| Compound | Symmetry | System | Functional | Remark | Calculated band-gap energy [eV] | observed |
|---|---|---|---|---|---|---|
| monoclinic Cd<sub>5</sub>Se<sub>6</sub>Zn | #5 | - | HSE06 hybrid DFT | - | 0.89 | - |
| ZnAs2 | Pna21 | on the lattice of ZnP2 | HSEsol+SOC | - | 1.53 | unstrained ZnAs2 (monoclinic, P21/c): band gap 1.05 eV (exciton optical spectroscopy) |
| trigonal AlAs<sub>2</sub>B<sub>3</sub>P<sub>2</sub> | #156 | -1% biaxial strain in the (0001) plane | DFT-LDA | - | 0.00 | - |
| cubic Mn<sub>3</sub>Sn | #221 | - | r2SCAN meta-GGA | not the ground state | 0.00 | Mn3Sn (P63/mmc): band gap 0 eV (a metal, no gap) |
| monoclinic Na<sub>2</sub>SSe<sub>5</sub>Tl<sub>2</sub> | #8 | - | TASK | - | 1.10 | - |
| tetragonal GePPd<sub>5</sub> | #123 | - | HSEsol | - | 0.00 | - |
| tetragonal ordered Ga<sub>0.4</sub>Al<sub>0.6</sub>P | #119 | - | DFT-LDA | - | 1.46 | - |
| orthorhombic AsGaIn<sub>3</sub>P<sub>3</sub> | #38 | +3% biaxial strain in the (001) plane | GW (G0W0@r2SCAN) | - | 0.90 | - |